With PET-OMAD-S (machine-learned potential), we obtain for hcp Pd ((101̄0)-plane biaxial strain: +2%, cell clamped out of plane) (remark: without LO-TO splitting) a maximum zone-center phonon frequency (no LO-TO splitting) of 202 cm⁻¹.
With DFT (PBEsol), we obtain for Y₂GaInN₄ (R3m, #160) (in the unit cell of Y₂ScInN₄) (remark: without LO-TO splitting) a maximum zone-center phonon frequency (no LO-TO splitting) of 566 cm⁻¹.
Calculations on MgCd₂SeTe₂ (Cm, #8) with DFT (PBEsol) (remark: without LO-TO splitting) yield a maximum zone-center phonon frequency (no LO-TO splitting) of 278 cm⁻¹.
Calculations on LuAl₃O₆ (R3, #146) with SevenNet-0 (machine-learned potential) (remark: without LO-TO splitting) yield a maximum zone-center phonon frequency (no LO-TO splitting) of 717 cm⁻¹.
With DFT (PBEsol), we obtain for Al₂PAs (R3m, #160) (remark: without LO-TO splitting) a maximum zone-center phonon frequency (no LO-TO splitting) of 417 cm⁻¹.
Calculations on InGaN2 (P3m1) (+1.5% biaxial strain in the (10-10) plane, other dimensions held) with DFT (PBE) (remark: without LO-TO splitting) yield a maximum zone-center phonon frequency (no LO-TO splitting) of 592 cm⁻¹.
With DFT-LDA, we obtain for W2MoSi6 (C222) (-2.4% biaxial strain in the (010) plane) (remark: without LO-TO splitting) a maximum zone-center phonon frequency (no LO-TO splitting) of 463 cm⁻¹.
With DFT (PBE), we obtain for cubic WO₃ ((001)-plane biaxial strain: +1.5%, cell clamped out of plane) (remark: without LO-TO splitting) a maximum zone-center phonon frequency (no LO-TO splitting) of 537 cm⁻¹.
With MACE-MPA-0 (machine-learned potential), we obtain for KLaRu2O6 (I-42m) (remark: without LO-TO splitting) a maximum zone-center phonon frequency (no LO-TO splitting) of 578 cm⁻¹.
With PBE+D3(BJ), we obtain for CdCl2-type MgCl₂ (remark: without LO-TO splitting) a maximum zone-center phonon frequency (no LO-TO splitting) of 348 cm⁻¹.
With DFT-LDA, we obtain for Sb2Te3 (R-3m) (remark: without LO-TO splitting) a maximum zone-center phonon frequency (no LO-TO splitting) of 167 cm⁻¹. Experimentally, Sb2Te3 (R-3m) has a highest zone-centre phonon of 165 cm⁻¹ (rhombohedral, Raman spectroscopy).
With PET-OMat-S (machine-learned potential), we obtain for FeSb₂ (Pnnm, #58) (remark: without LO-TO splitting) a maximum zone-center phonon frequency (no LO-TO splitting) of 270 cm⁻¹. Measurements on it find a highest zone-centre phonon of 269 cm⁻¹ (orthorhombic Pnnm, single crystal, 295 K, polarized infrared reflectance).
With DFT (PBE), we obtain for TaSiC₂ (P3m1, #156) (remark: without LO-TO splitting) a maximum zone-center phonon frequency (no LO-TO splitting) of 835 cm⁻¹.
Calculations on VIr₂TaO₈ (Cmm2, #35) with SevenNet-0 (machine-learned potential) (remark: without LO-TO splitting) yield a maximum zone-center phonon frequency (no LO-TO splitting) of 680 cm⁻¹.
Calculations on CaZrGa₂Si₂ (Imm2, #44) with PET-OMat-S (machine-learned potential) (remark: without LO-TO splitting) yield a maximum zone-center phonon frequency (no LO-TO splitting) of 415 cm⁻¹.
With CHGNet 0.3.0 (machine-learned potential), we obtain for SrAl₂Si₂ (P3̄m1, #164) (remark: without LO-TO splitting) a maximum zone-center phonon frequency (no LO-TO splitting) of 209 cm⁻¹.
With PET-OMAD-S (machine-learned potential), we obtain for a freestanding sheet of MoSSe (remark: without LO-TO splitting) a maximum zone-center phonon frequency (no LO-TO splitting) of 394 cm⁻¹.
Calculations on alpha-quartz SiO₂ (P3₁21, #152) ((0001) in-plane biaxial strain of +2.25%) with DFT-LDA (remark: without LO-TO splitting) yield a maximum zone-center phonon frequency (no LO-TO splitting) of 1109 cm⁻¹. Measurements on unstrained SiO2 (P3221) find a highest zone-centre phonon of 1157 cm⁻¹ (1.5 K, infrared reflectivity fit).
With PBE+D3, we obtain for RbC8 (P6/mmm) (remark: without LO-TO splitting) a maximum zone-center phonon frequency (no LO-TO splitting) of 1349 cm⁻¹. Experimentally, RbC8 (Fddd) has a highest zone-centre phonon of 1490 cm⁻¹ (4 K, Raman).
With optB88-vdW, we obtain for hexagonal-diamond Ge (remark: without LO-TO splitting) a maximum zone-center phonon frequency (no LO-TO splitting) of 273 cm⁻¹. When it is measured, the highest zone-centre phonon is 299 cm⁻¹ (4-layer polytype, powder, Raman).
With DFT (PBEsol), we obtain for polar orthorhombic ZrO₂ ((100) in-plane biaxial strain of +1%) (remark: without LO-TO splitting) a maximum zone-center phonon frequency (no LO-TO splitting) of 699 cm⁻¹. Experimentally, unstrained ZrO2 (monoclinic, P21/c) has a highest zone-centre phonon of 753 cm⁻¹ (powder, Raman spectroscopy).
Calculations on Co₂GaAl (P4/mmm, #123) with optB88-vdW (remark: without LO-TO splitting) yield a maximum zone-center phonon frequency (no LO-TO splitting) of 342 cm⁻¹.
Calculations on CuAu-type GaInP₂ ((001) in-plane biaxial strain of +2.4%) with DFT (PBEsol) (remark: without LO-TO splitting) yield a maximum zone-center phonon frequency (no LO-TO splitting) of 323 cm⁻¹. Experiment gives unstrained GaInP2 (alloy, F-43m) a highest zone-centre phonon of 372 cm⁻¹ (infrared transmission).
With PET-OMAD-S (machine-learned potential), we obtain for Au₃Ag₃Sn₂ (Pmm2, #25) (remark: without LO-TO splitting) a maximum zone-center phonon frequency (no LO-TO splitting) of 176 cm⁻¹.